SmCrO3 (Pnma) | PBE+U | V/N: 11.6 Å^3/atom [expt.: SmCrO3 (Pm-3m): volume = 11.50 Å³/atom (diffraction)]
Ag3PO4 (P-43n) | r2SCAN0 | calculated E_gap: 2.83 eV
MgCu2 (Fd-3m) | HSEsol | formation enthalpy: -0.12 eV per atom [expt.: formation enthalpy = -33.55 kJ/mol (calorimetry)]
Li2BeF4 (R-3) | LAK | formation enthalpy: -3.38 eV per atom [expt.: formation enthalpy = -2273 kJ/mol (298 K, Kubaschewski's thermochemical tables)]
rock salt KBr (Fm-3m) | r2SCANh | V/N: 36.1 Å^3/atom [expt.: volume = 35.94 Å³/atom (diffraction)]
TmPO4 (I41/amd) | vdW-DF3-opt2 | shear modulus of a randomly oriented polycrystal: 72.4 GPa | E_iso: 189 GPa | Poisson coefficient ν in the isotropic approximation: 0.303 | elastic stiffness constant C11: 305 GPa | elastic stiffness constant C12: 33.7 GPa | elastic stiffness constant C13: 103 GPa [expt.: Young's modulus = 162 GPa (polycrystal, 98% dense), Poisson's ratio = 0.303 (polycrystal, 98% dense)]
La2O2Te (I4/mmm) | revTPSS | unit cell dimension a: 4.124 angstrom | unit-cell edge length c: 13.035 angstrom [expt.: a = 4.113, c = 13.08 Å (diffraction)]
CaFeSi2O6 (C2/c) | PBE+U | formation enthalpy: -2.90 eV per atom [expt.: formation enthalpy = -2.949 eV/atom (hedenbergite, 298 K)]
CsLiSO4 (Pnma) | PBE0 | formation enthalpy: -1.99 eV per atom
InBr (Cmcm) | hybrid DFT (HSE06) | unit cell dimension a: 4.578 angstrom | lattice parameter b: 12.613 angstrom | unit-cell edge length c: 4.676 angstrom [expt.: a = 4.46, b = 12.39, c = 4.73 Å (diffraction, on the paper's own axes)]
Heusler Pd2ZrAl (Fm-3m) | hybrid DFT (HSE06) | V/N: 16.5 Å^3/atom
Eu3Fe5O12 garnet | HSE06+D3 | total magnetic moment per atom: 0.65 μB per atom [expt.: saturation moment per atom = 0.139 μB (garnet)]